MgAgZnSb (space group F-43m) by SevenNet-l3i5 (machine-learned potential) (remark: without LO-TO splitting) => highest zone-center phonon frequency 128 cm-1
LiAg3Cl4 (space group C2/m), +3% biaxial strain in the (001) plane, other dimensions held by PBE+D3(BJ) (remark: doubtful: the differences between the cells may be largely numerical noise or rounding) => hole mass (harmonic mean over directions) 1.119 m_e
TiVO4 (space group No. 8), -1.2% isotropic strain within the (010) plane by DFT-PBE => net magnetic moment 0.17 μB/atom
ordered Hf0.75Ti0.25Se2, ultrathin sheet by DFT-PBEsol => electron affinity 5.32 eV
1T-HfSe2 by GW (G0W0@PBE) => calculated smallest direct gap 2.163 eV; vs measured: smallest direct gap = 2.02 eV (1T, reflectivity)
ordered Mg0.5Zn0.5Te (space group No. 156) by GLLB-SC => calculated band gap 2.06 eV
Sc2GaN3 (space group No. 71) by PET-MAD-S 1.6 (machine-learned potential) => shear modulus (Hill average) 132.7 GPa, Young's modulus (Hill average) 328.4 GPa
NiPdGeSi (space group No. 6), -1% isotropic strain within the (100) plane by DFT-PBE => density of states within about 0.2 eV of the Fermi level 0.258 states/eV per atom
ordered W0.5Mo0.5O3 (space group No. 123), external pressure of 10 GPa by SCAN => calculated smallest direct gap 0.586 eV
ordered W0.5Mo0.5Te2, ultrathin sheet by vdW-DF-cx => ionization energy 4.95 eV
MgSnZn2O4 (space group No. 12), external pressure of 4 GPa by DFT (r2SCAN) => longest distance from Mg to its first shell of neighbours 2.129 Å, change in volume -3.558 %
SnMoSe4 (space group No. 10) by revTPSS => calculated band gap 0.00 eV
CoFe (space group Pm-3m) by DFT-PBEsol (remark: doubtful) => energy relative to the P-6m2 structure -107.0 meV/atom
Hf2ZrTiO8 (space group I-4), -2.4% biaxial strain in the (100) plane by DFT-PBEsol => volume 10.5 Å³/atom
Ru, external pressure of 2 GPa by PET-OMAD-S (machine-learned potential) => volume 13.2 Å³/atom; vs measured: Ru (P63/mmc) at ambient pressure: volume = 13.57 Å³/atom (diffraction)
Bi3AlO6 (space group No. 44) by SevenNet-0 (machine-learned potential) => volume 14.8 Å³/atom
ordered CdS0.25Se0.5Te0.25 (space group No. 25) by DFT (LDA) => density of states within about 0.2 eV of the Fermi level 0.227 states/eV per atom
HgCl2 (space group No. 166) by DFT (LDA) (remark: without LO-TO splitting) => highest zone-center phonon frequency 222 cm-1
ordered BaHf0.25Zr0.75O3 (space group No. 229), +1% isotropic strain within the (001) plane by DFT (LDA) => volume 14.5 Å³/atom
CaO by PBEsol+D4 => mean electronic relative permittivity 3.862; vs measured: electronic permittivity = 3.28 (square of refractive index, labelled sodium D line)
CuAu-ordered InGaSb2 (space group P-4m2), +1% uniaxial strain along [110] by DFT-PBEsol (remark: without LO-TO splitting) => highest zone-center phonon frequency 200 cm-1
LuVS4 (space group I41/amd) by RPBE (remark: doubtful: it includes the strain energy of another functional's geometry) => formation energy -1.07 eV/atom
ZrSSe, ultrathin sheet, both in-plane lattice constants changed by +1.5% by GLLB-SC => hole mass (harmonic mean over directions) 0.280 m_e
AsMnSe3 (space group C2/m) by rev-vdW-DF2 => mean distance from the As site to its 5 nearest neighbours 2.760 Å